First-principles data

At the hybrid DFT (HSE06) level, Li2RaGeSe4 (I-42m) shows a V/N of 26.7 Å^3/atom.
According to hybrid DFT (HSE06), BeZnSn₂P₂As₂ (P1) has a V/N of 22.4 Å^3/atom.
According to DFT (PBEsol), Fe₂Mn₂Al (R3̄m) has a V/N of 11.0 Å^3/atom.
According to DFT (r2SCAN), Mg₂HfZr₇Zn₂ (I4mm) has a V/N of 21.7 Å^3/atom.
According to hybrid DFT (HSE06), Hf₂Ti₃Mn (R3̄m) has a V/N of 17.4 Å^3/atom.
According to hybrid DFT (HSE06), Nb₃Cr (P4/mmm) has a V/N of 16.2 Å^3/atom.
At the hybrid DFT (HSE06) level, ordered MgS₀.₅Te₀.₅ (P3m1) shows a V/N of 27.8 Å^3/atom.
At the PET-MAD-S 1.6 (machine-learned potential) level, AgCuIn₂Bi₂ (F222) shows a V/N of 23.6 Å^3/atom.
At the BEEF-vdW level, Sn2Sb2Se5 (Cm) shows a V/N of 30.4 Å^3/atom.
At the AM05 level, Ba2ZrSnO6 (Fm-3m) (at 4.5 GPa) shows a V/N of 13.9 Å^3/atom.
At the SG4 level, RuPtAl₂ (P4/mmm) shows a V/N of 13.5 Å^3/atom.
At the r²SCAN+D3(BJ) level, CsBrF₂ (R3̄m) (+0.75% biaxial strain parallel to (0001)) shows a V/N of 23.2 Å^3/atom.
According to DFT (r2SCAN), CdGa2SnAs4 (I-42m) has a V/N of 25.4 Å^3/atom.
At the DFT (PBEsol) level, Ga5NP4 (I-4) shows a V/N of 18.0 Å^3/atom.
At the PET-MAD-S 1.6 (machine-learned potential) level, FrScTe2 (P63/mmc) shows a V/N of 36.8 Å^3/atom.
At the MS-B86bl level, CrB-type NbB shows a V/N of 11.4 Å^3/atom. Measurements on NbB (Cmcm) find a volume of 11.39 Å³/atom (diffraction).